First-principles data

formula; symmetry; case; observed; functional; calculated band gap [eV]
MgAu4Ca5; No. 123; [001] axis strained uniaxially by -2.4%; -; HSE; 0.00
In4NAs3; No. 156; [0001] axis strained uniaxially by +3%; -; DFT-LDA; 0.00
TiTaCr2C4; R-3m; -; -; r²SCAN; 0.00
Co2PtGe4; No. 166; -; -; HSE; 0.00
Ga2CrS4; No. 164; -; -; rVV10+SOC; 0.00
half-Heusler ZrNiSn; F-43m; -; band gap 0.45 eV (half-Heusler, single crystal, optical reflectivity with Kramers-Kronig analysis); GW (G₀W₀@PBE); 1.10
Zn4BeMgS6; No. 8; [100] axis strained uniaxially by -1%; -; evGW0@r2SCAN; 4.42
RbAuS2; Cmcm; -; -; DD-r2SCANH; 2.74